Simulation summary

compound	symmetry	system	method	remark	calculated energy gap [eV]	experiment
YPtSb (yttrium platinum antimonide)	No. 216	(110)-oriented surface, d_slab = 9.2 Å	DFT-HSE06	-	0.22	bulk YPtSb (F-43m): band gap = 0.16 eV (high-temperature resistivity)
Mg₂SnGe₅O₈	No. 6	-	WC	-	1.07	-
PdAuSn₆Bi₂	No. 3	(001)-oriented surface, d_slab = 11.7 Å	DFT (LDA)	-	0.00	-
InGa₃As₄	No. 38	-	HSE03	-	0.62	In0.25Ga0.75As (alloy, F-43m): band gap = 1.18 eV (film, strained on GaAs, optical measurement)
Si5Ge3	P-43m	-	B3LYP	-	1.74	-
InAlPSb	No. 25	-	HSEsol	doubtful: the step to a band edge, which was taken from another method's bands, may not hold here	0.00	-
WPtNi	No. 44	(100)-oriented surface, d_slab = 6.8 Å	DFT-PBE	-	0.00	-
cubic SrZrO3	Pm-3m	-	AM05	-	3.24	-
MnSeO₃ (manganese(II) selenite)	No. 62	-	DFT-PBEsol	not the ground state	0.95	-
fcc aluminium	-	(111)-oriented surface, d_slab = 7.0 Å	WC	-	0.00	bulk Al (Fm-3m): band gap = 0 eV (a metal, no gap)
MgGeO₃ (magnesium metagermanate)	No. 12	-	DFT-PBEsol	-	2.70	MgGeO3 (Pbca): optical gap = 5.68 eV (polycrystal, 295 K, diffuse reflectance)
ZrSSe	P-3m1	sheet, 2 layers	DFT (LDA)	-	0.41	ZrSSe (P-3m1): band gap = 1.46 eV (single crystal, n-type, approximate)
Al4BSb5	Imm2	-	DFT-PBEsol	-	0.37	-
Sb₂SeTe₂	No. 8	(010)-oriented surface, d_slab = 4.2 Å	DFT-PBE	-	1.47	bulk Sb2SeTe2 (alloy, R-3m): band gap = 0.38 eV (4.2 K, infrared transmission)
Ba₂SrPbF₄Cl₂I₂	No. 6	-	HSE03	-	4.71	-
Bi₃SbSe₃Te₃	No. 8	2D slab, 1-layer slab	PBE+D3(BJ)	-	0.87	-